Computed values

With DFT-PBEsol, we obtain for Nb2TiVO8 [Cm] (remark: doubtful) a highest spin magnetic moment among all atomic sites of 1.245 μB. With PBEsol+U, we obtain for VO [R-3m] (-1% uniaxial strain along [0001]) a highest spin magnetic moment among all atomic sites of 2.523 μB. With PBE+U, we obtain for NiCrPO$_5$ [No. 15] a highest spin magnetic moment among all atomic sites of 2.900 μB. Calculations on Na$_4$FeO$_3$ [No. 9] (ferromagnetic) with mBJ yield a highest spin magnetic moment among all atomic sites of 3.527 μB. Calculations on Li4In3FeO8 [C2/m] with DFT-r2SCAN yield a highest spin magnetic moment among all atomic sites of 4.130 μB. With DFT-PBE, we obtain for HfV$_3$O$_8$ [No. 71] (remark: doubtful) a highest spin magnetic moment among all atomic sites of 0.855 μB. Calculations on LaYNi$_2$O$_6$ [No. 26] with PBE+U yield a highest spin magnetic moment among all atomic sites of 1.420 μB. With DFT-r2SCAN, we obtain for Ca$_2$NiSn$_2$O$_7$ [No. 113] a highest spin magnetic moment among all atomic sites of 1.640 μB. Calculations on SrBi$_2$Fe$_2$O$_7$ [No. 155] with PBE+U yield a highest spin magnetic moment among all atomic sites of 4.170 μB. Calculations on AgCrS$_2$ [No. 160] (opposite spins on successive (10$\bar{1}$1) layers) with DFT-PBEsol yield a highest spin magnetic moment among all atomic sites of 2.642 μB and an E − E(FM start) of -20.36 meV per Cr atom. When AgCrS2 (R3m) is measured, the ordered moment is 2.66 μB (for Cr, 1.5 K, neutron powder diffraction). Calculations on MnSbSe$_2$I [No. 12] (opposite spins on successive (001) layers) with DFT-r2SCAN yield a highest spin magnetic moment among all atomic sites of 4.418 μB. With DFT-PBEsol, we obtain for LiFePO4 [Pnma] (+1.5% uniaxial strain along [100], other dimensions held) (remark: not the ground state) a highest spin magnetic moment among all atomic sites of 3.587 μB, a strain energy of 0.718 meV per atom and an axial stress under uniaxial loading (tensile positive) of 2.083 GPa. In the lab, unstrained LiFePO4 (olivine, orthorhombic, Pnma) shows an ordered moment of 4.09 μB (for Fe, quoted from earlier work). Calculations on NaFeO$_2$ [No. 166] (under uniaxial strain of +1.6% in the [0001] direction) with DFT-r2SCAN yield a highest spin magnetic moment among all atomic sites of 3.853 μB. Experimentally, unstrained NaFeO2 (β, Pna21) has an ordered moment of 4.2 μB (for Fe, 290 K). With PBE+U, we obtain for K2Mn4Zn2O7 [P42/mnm] a highest spin magnetic moment among all atomic sites of 4.510 μB. With DFT-PBE, we obtain for Nd$_2$NiO$_4$ [No. 139] (under 3 GPa pressure) (remark: not the ground state) a highest spin magnetic moment among all atomic sites of 2.965 μB. Experiment gives Nd2NiO4 (low-temperature tetragonal (LTT) Ruddlesden-Popper, P42/ncm) at ambient pressure an ordered moment of 3.2 μB (powder, for Nd, 1.5 K, earlier experiment). With HSEsol, we obtain for HfO6RuSr2 [I4/m] a highest spin magnetic moment among all atomic sites of 1.486 μB. With rev-vdW-DF2, we obtain for Mo3VTe8 [P-6m2] (-1.5% biaxial strain in the (0001) plane) a highest spin magnetic moment among all atomic sites of 0.715 μB, a strain energy of 5.133 meV per atom and a half-trace of the in-plane stress tensor (compression negative) of -2.223 GPa. Calculations on BaFeO$_3$ [No. 221] (ferromagnetic) with DFT-HSE06 yield a highest spin magnetic moment among all atomic sites of 3.548 μB. With PBE+U, we obtain for VFe$_5$O$_8$ [No. 12] a highest spin magnetic moment among all atomic sites of 4.270 μB. With PBE+U, we obtain for Fe2K2O4Rb [Fdd2] a highest spin magnetic moment among all atomic sites of 4.190 μB. With PBE+U, we obtain for MgFe$_3$O$_2$F$_6$ [No. 14] a highest spin magnetic moment among all atomic sites of 4.290 μB. With DFT-r2SCAN, we obtain for La8Fe4O17 [C2] a highest spin magnetic moment among all atomic sites of 3.960 μB. Calculations on Pd$_2$V$_4$O$_9$F$_2$ [No. 12] with DFT-r2SCAN yield a highest spin magnetic moment among all atomic sites of 1.250 μB. With DFT-r2SCAN, we obtain for Cs$_2$KMn$_3$F$_9$ [No. 160] a highest spin magnetic moment among all atomic sites of 4.600 μB. Calculations on KMn$_2$F$_5$ [No. 74] with DFT-r2SCAN yield a highest spin magnetic moment among all atomic sites of 4.600 μB. With SCAN, we obtain for rutile MnO$_2$ (+6.75% shear deformation between [100] and [001]) a highest spin magnetic moment among all atomic sites of 2.588 μB. As measured, unstrained MnO2 (P42/mnm) has an ordered moment of 2.34 μB (for Mn). Calculations on NaFeSn$_2$F$_{11}$ [No. 12] with PBE+U yield a highest spin magnetic moment among all atomic sites of 3.800 μB. Calculations on NaFeAlF6 [Imma] with DFT-r2SCAN yield a highest spin magnetic moment among all atomic sites of 3.720 μB. With DFT-PBEsol, we obtain for perovskite TlMnF$_3$ (remark: not the ground state) a highest spin magnetic moment among all atomic sites of 4.455 μB. In the lab, it shows an ordered moment of 4.9 μB (cubic perovskite, for Mn, 4.2 K, neutron diffraction). Calculations on rokühnite (H$_4$FeO$_2$Cl$_2$) ((010) in-plane biaxial strain of +1.5%) with PBEsol+U yield a highest spin magnetic moment among all atomic sites of 3.776 μB. With DFT-r2SCAN, we obtain for SrCrAlO$_4$ [No. 5] a highest spin magnetic moment among all atomic sites of 2.820 μB. Calculations on CdMnTi2O6 [R-3] (R-3 order with 0% unlike pairs) with PBE+rVV10L+U (remark: not the ground state) yield a highest spin magnetic moment among all atomic sites of 4.582 μB.